First-principles data

AlB2-type yttrium diboride (#191), (10-10) plane strained biaxially by -0.75% | DFT (r2SCAN) (remark: without LO-TO splitting) | top zone-centre optical mode 634 cm^-1
ScGaAlN3 (#156) | PW91 | electron effective mass 0.48 mₑ
zircon-type ScPO4 (I41/amd) | DFT (PBEsol) | elastic stiffness constant C33 403.1 GPa | elastic stiffness constant C44 99.00 GPa | Poisson's ratio (Voigt–Reuss–Hill average) 0.282 | v_L (polycrystal) 8.698 km/s | speed of sound (shear waves, polycrystal) 4.790 km/s | Debye temperature from elastic constants 726.8 K
WC-type niobium mononitride, (11-20) plane strained biaxially by -1% | DFT (PBEsol) | density of states N(E) averaged over approximately E_F ± 0.2 eV 0.121 states/eV per atom | unscreened plasma energy averaged over polarisation directions 1.805 eV | ρ × λ (directional average) 51.42 10⁻¹⁶ Ω m² | elastic strain energy 5.187 meV/atom | mean in-plane normal stress in the tension-positive convention -7.793 GPa; vs expt.: NbN (Fm-3m): plasma energy = 8.89 eV (film, Drude-Lorentz fit to a published dielectric function)
IrSn2 (Fm-3m) | DFT (PBEsol) | mean atomic volume 21.3 Å³ per atom; vs expt.: volume = 21.22 Å³/atom (diffraction)
Sr2ZnN2 (I4/mmm) | HSE06@PBE | calculated minimum direct band gap 1.693 eV
ordered MoAs0.5Sb0.5 (#187) | DFT (r2SCAN) (remark: without LO-TO splitting) | top zone-centre optical mode 273 cm^-1
KLiTe (P4/nmm) | vdW-DF-C09 | electron effective mass 0.24 mₑ